Q: What does DFT (r2SCAN) give for CaNi4Zn (P-6m2)?
A: The maximum local magnetic moment is 0.43 μB, the saturation magnetic polarisation J_s is 0.16 T, the magnitude of the spin polarization at the Fermi level is 62 % and the energy of the lowest non-ferromagnetic order relative to the ferromagnetic state is 8 meV per magnetic atom.

Task: estimate the the study of adsorption in HSE06 (starting from r2SCAN's structures) result for Ca2CeO4(010) (Pbam).
Answer: hybrid-DFT (HSE06) adsorption energy for *H -0.22 eV

Q: What does DFT (r2SCAN) give for Tc2Al (I4/mmm)?
A: The computed bandgap is 0.00 eV.

Task: estimate the hybrid DFT (HSE06) result for Sn3WO6 (C2/c).
Answer: computed minimum direct band gap 2.64 eV

Task: estimate the DFT (r2SCAN) result for GeO2 (P-31m).
Answer: magnetic moment per atom 0.00 μB per atom

Task: estimate the DFT (r2SCAN) result for Sc3Ti5N8(01-12) (R-3m).
Answer: surface energy σ 1.42 J/m2

Task: estimate the DFT (r2SCAN) result for Ti6VO12(10-10) (R-3).
Answer: surface energy σ 1.12 J/m2

Task: estimate the a search for surface states (r2SCAN+rVV10) result for Ag2ZnGeTe4 (I-4) (remark: may differ on a face or cut of like energy; a learned potential puts a cut that couldn't be used 0.06 J/m² lower; a narrow gap among heavy atoms, without spin-orbit coupling).
Answer: computed E_g(surface, semilocal) 0.00 eV

Task: estimate the DFT (r2SCAN) result for the (001) surface of La3CoSn7 (Amm2) (remark: on the La side of (001), with the saddle 0.14 eV below the gas).
Answer: r2SCAN activation energy for H2O dissociation from the gas phase 0.00 eV

Task: estimate the DFT (r2SCAN) result for YCu6Al6 (Immm).
Answer: average energy of a set of vacancies 1.43 eV

When BaIn2O4 (P21/c) is measured, the band gap is 2.8 eV (monoclinic, powder, diffuse reflectance).
Q: What does hybrid DFT (HSE06) give for BaIn2O4 (P21/c)?
A: The computed bandgap is 2.71 eV.

Q: What does DFT (r2SCAN) give for Zr3TlC2(10-12) (P6_3/mmc)?
A: The surface energy σ is 1.99 J/m2.

Task: estimate the an optimally tuned hybrid (PBE-based, with a spin-orbit correction) result for LaWN3 (R3c).
Answer: computed direct–fundamental bandgap difference (optimally tuned hybrid functional) 0.24 eV

Q: What does r2SCAN+rVV10 give for MgHg4Te5 (I-4m2)?
A: The ΔH_f is -0.33 eV/atom.

Q: What does DFT (r2SCAN) give for BiMoO4(120) (Pnna)?
A: The surface energy σ is 0.64 J/m2.

As measured, Cu2ZnSnSe4 (I-4) has a density of 5.671 g/cm³ (tetragonal, single crystal, grown by Bridgman method, X-ray density).
Task: estimate the DFT (r2SCAN) result for kesterite Cu2ZnSnSe4 (I-4).
Answer: density 5.63 g/cc, E_compound − E_competing phases 6 meV atom⁻¹ and cohesion energy 3.30 eV/atom

Task: estimate the hybrid DFT (HSE06) result for gamma-Ca2SiO4.
Answer: computed minimum direct band gap 6.06 eV

Task: estimate the r2SCAN+rVV10 result for AgCuZnSnSe4 (I-4).
Answer: cell volume per atom 24.3 Å³/atom

Task: estimate the DFT (r2SCAN) result for Hf3CSb (Cmcm) (face: (0 1 0)).
Answer: γ_(010) for the most stable termination 0.75 J/m2 and work function Φ of the (010) surface (lowest-energy termination) 4.75 eV

Q: What does DFT (r2SCAN) give for LaZnGa3 (I4mm)?
A: The ΔH_f is -0.59 eV/atom.

Q: What does r2SCAN+rVV10 give for orthorhombic CrVO4?
A: The density is 4.10 g/cc, the E_compound − E_competing phases is -17 meV atom⁻¹ and the cohesion energy is 5.88 eV/atom.

Task: estimate the r2SCAN, against HSE06's band edges result for interstitial carbon in ZrMoO5 (C2/c).
Answer: donor energy level below the bottom of the conduction band 0.28 eV and deepest defect energy level (above the VBM or below the CBM, whichever is closer) 0.97 eV

Q: What does DFT (r2SCAN) give for Ca3PdN (Pnma)?
A: The shear elastic modulus is 30 GPa and the modulus of elasticity in tension is 78 GPa.

Q: What does r2SCAN+rVV10 give for Ba2BiInSe5(112) (Cmc2_1)?
A: The surface energy σ is 0.63 J/m2.